First-principles data

Q: What does DFT (LDA) give for Cs3Rb3Au2Ge8 in Pmm2?
A: The cell volume per atom is 32.0 Å³/atom.

Task: estimate the rVV10 result for Ge4SOSeTe in Pm.
Answer: cell volume per atom 24.1 Å³/atom

Q: What does DFT-PBE give for rocksalt ZrC?
A: The cell volume per atom is 13.1 Å³/atom.
In the lab, it shows a volume of 12.98 Å³/atom (298 K, diffraction).

Task: estimate the SevenNet-0 (machine-learned potential) result for Ti2Rh5Cu2Al5 in P4mm.
Answer: cell volume per atom 13.8 Å³/atom

Q: What does MACE-MPA-0 (machine-learned potential) give for GeBi2S2Te2 in R-3m?
A: The cell volume per atom is 28.0 Å³/atom.

Q: What does DFT-PBEsol give for L12 Ag3Au in Pm-3m?
A: The cell volume per atom is 16.7 Å³/atom.

Q: What does DFT-PBE give for RuNiGe2 in P21?
A: The cell volume per atom is 14.0 Å³/atom.

Task: estimate the DFT-PBE result for TiO2 in P3121.
Answer: cell volume per atom 20.1 Å³/atom
Measurements on TiO2 (P42/mnm) find a volume of 10.39 Å³/atom (300 K, diffraction).

Q: What does DFT-PBEsol give for HfZr2TiO8 in Cmm2?
A: The cell volume per atom is 12.0 Å³/atom.

Q: What does MACE-MPA-0 (machine-learned potential) give for KRb2AgCr2O8 in P-3m1?
A: The cell volume per atom is 18.3 Å³/atom.

Task: estimate the DFT-PBE result for ZnHg2S2Se in P1.
Answer: cell volume per atom 25.9 Å³/atom

Task: estimate the DFT-PBEsol result for W2MoSi6 in Fmmm.
Answer: cell volume per atom 13.3 Å³/atom

Task: estimate the DFT-PBE result for HfSnO4 in P-4m2.
Answer: cell volume per atom 11.6 Å³/atom

Task: estimate the RPBE+D3 result for Cd2Zn2SiGeS8 in C2/m.
Answer: cell volume per atom 20.0 Å³/atom

Task: estimate the MACE-MPA-0 (machine-learned potential) result for Ta2NbN3 in R32.
Answer: cell volume per atom 10.9 Å³/atom

Task: estimate the PBE+U result for KLaTi2O6 in Fm-3m.
Answer: cell volume per atom 12.2 Å³/atom

Q: What does PBEsol+D3 give for BeBrCl in Ima2?
A: The cell volume per atom is 23.1 Å³/atom.

Task: estimate the DFT-PBE result for Cd3Zn3TeS2Se3 in P31m.
Answer: cell volume per atom 26.3 Å³/atom

Task: estimate the PET-OMAD-S (machine-learned potential) result for Ga6Al2AsP5Sb2 in Pm.
Answer: cell volume per atom 22.4 Å³/atom

Q: What does SevenNet-l3i5+D3(BJ) (machine-learned potential) give for YAl2N3 in P21/m?
A: The cell volume per atom is 10.6 Å³/atom.

Task: estimate the SevenNet-l3i5 (machine-learned potential) result for TlBiSSe in C2/m.
Answer: cell volume per atom 29.2 Å³/atom

Task: estimate the SevenNet-0 (machine-learned potential) result for rocksalt CaO in Fm-3m.
Answer: cell volume per atom 14.2 Å³/atom
Experimentally, it has a volume of 13.94 Å³/atom (298 K, diffraction).

Q: What does DFT-PBE give for hexagonal NbSi2?
A: The cell volume per atom is 14.7 Å³/atom.
When it is measured, the volume is 14.60 Å³/atom (diffraction).

Q: What does CHGNet 0.3.0+D3(BJ) (machine-learned potential) give for HfSiSe in P4/nmm?
A: The cell volume per atom is 19.0 Å³/atom.
Experiment gives HfSiSe (P4/nmm) a volume of 18.27 Å³/atom (diffraction).